According to r²SCAN, Ag24 F48 Gd1 Rh7 (space group No. 2) has a volume of 14 A^3/atom.
According to HSE, Al3 Ga1 N4 (space group No. 31) has a calculated minimum direct band gap of 5.00 eV. In the lab, Al0.75Ga0.25N (alloy, wurtzite, P63mc) shows a band gap of 5.25 eV (film, 300 K, deep-UV photoluminescence).
According to r²SCAN, the As1 Cu3(100) surface (space group No. 220) has an E$_{surf}$ of 0.9 J/m².
According to r²SCAN+rVV10, 1T-TiSeS (space group No. 156) has a G of 27 GPa and a Young's modulus E of 65 GPa.
According to r²SCAN, Al12 Hf1 (space group No. 176) has a volume of 16 A^3/atom.
According to r²SCAN, the Al1 Ca3 Ge2(103) surface (space group No. 62) has an E$_{surf}$ of 0.8 J/m².
At the r²SCAN level, Al2 Hg1 Li2 S5 (space group No. 20) shows a G of 23 GPa and a Young's modulus E of 60 GPa.
At the r²SCAN level, the B1 Mo1 Tc2(010) surface (space group No. 63) shows an E$_{vac}$ − E$_F$ of 5.0 eV.
According to GGA-PBEsol, Ga1 Na1 S4 Y4 (space group No. 87) has a G of 39 GPa and a Young's modulus E of 99 GPa.
According to r²SCAN, the Al13 Ti7(100) surface (space group No. 123) has an E$_{surf}$ of 1.7 J/m².
According to r²SCAN, Hf3Si3As2Te (space group C2/m) has a density of 8.92 g cm⁻³, an energy above the convex hull of competing phases of 44 meV per atom, a crystal binding energy relative to isolated atoms of 5.30 eV per atom and a D(E$_F$) of 0.29 per eV per atom.
According to r²SCAN+rVV10, the (102) surface of chalcopyrite CuInS2 (space group I-42d) has an E$_{surf}$ of 0.7 J/m².
According to r²SCAN, MgSiO3 (space group P-1) has a volume of 11 A^3/atom. In the lab, MgSiO3 (Pbca) shows a volume of 10.41 Å³/atom (diffraction).
At the r²SCAN level, MgHfSi2Te6 (space group R3) shows a density of 5.29 g cm⁻³, an energy above the convex hull of competing phases of 8 meV per atom and a crystal binding energy relative to isolated atoms of 3.67 eV per atom.
According to r²SCAN, the Li4 O1 Sr1(101) surface (space group No. 47) has an E$_{vac}$ − E$_F$ of 2.6 eV.
At the the study of a defect (r²SCAN, against HSE06's band edges) level, a hydrogen interstitial in Al1 As2 In1 (space group No. 33) shows a defect formation energy at mid-gap under the most favorable growth conditions of 1.88 eV.